According to PET-OMAD-S (machine-learned potential), InGaAl4P6 (indium gallium aluminum phosphide) (space group P1, No. 1) has a volume of 21.1 Å3/atom. At the HSE06 level, LaZnGe (space group Cmcm) shows a volume of 23.2 Å3/atom. According to PBEsol, intermetallic Mo2MnV2Co (space group C2/m, No. 12) has a volume of 12.7 Å3/atom. According to r2SCAN, intermetallic Ti4WCo3 (space group P4/mmm, No. 123) has a volume of 13.7 Å3/atom. According to rVV10, ordered ScSbSe1.5S1.5 (space group Pm, No. 6) has a volume of 25.6 Å3/atom. At the r2SCAN+rVV10 level, intermetallic RuNi5 (space group Pmmn, No. 59) shows a volume of 11.1 Å3/atom. According to r2SCAN+rVV10, Sr3AlO (strontium aluminum oxide) (space group Pm-3m, No. 221) has a volume of 27.3 Å3/atom. In experiments on SiSe2 (Ibam), the volume is 28.28 Å³/atom (diffraction). According to PBEsol, SiSe2 (space group I-42d) has a volume of 25.4 Å3/atom. At the r2SCAN level, BeHgS2 (beryllium mercury sulfide) (space group Pmn21, No. 31) shows a volume of 19.3 Å3/atom. At the SevenNet-l3i5 (machine-learned potential) level, AgCuAuI4 (space group C2) shows a volume of 35.6 Å3/atom. At the PET-OMAD-S+D3(BJ) (machine-learned potential) level, chalcopyrite BeCN2 shows a volume of 6.0 Å3/atom. At the PBEsol level, intermetallic LaRhCuZn (space group R3m, No. 160) shows a volume of 18.9 Å3/atom. According to SevenNet-l3i5+D3(BJ) (machine-learned potential), KLiZnTe2 (space group C2/m) has a volume of 28.6 Å3/atom. According to SevenNet-0 (machine-learned potential), intermetallic Cu11Al (space group P-62m, No. 189) has a volume of 12.0 Å3/atom. At the PBEsol level, ordered IrBiTe0.5S0.5 (space group P21, No. 4) shows a volume of 21.3 Å3/atom. At the r2SCAN level, Cu4Ca2GeAs3 (space group P-4m2, No. 115) shows a volume of 17.4 Å3/atom.